Q: What does r²SCAN+rVV10 give for orthorhombic TlSrCl₃ [Pnma]?
A: The cell volume per atom is 31.2 Å^3/atom.

Task: estimate the r²SCAN+rVV10 result for RbLi6TaO6 [R-3m].
Answer: cell volume per atom 10.0 Å^3/atom

Q: What does DFT-r2SCAN give for tetragonal La₂MgAl₇ [P-4m2]?
A: The cell volume per atom is 21.8 Å^3/atom.

Q: What does DFT-HSE06 give for KPO3 [Pnma]?
A: The cell volume per atom is 16.7 Å^3/atom.
Experiment gives it a volume of 17.11 Å³/atom (diffraction).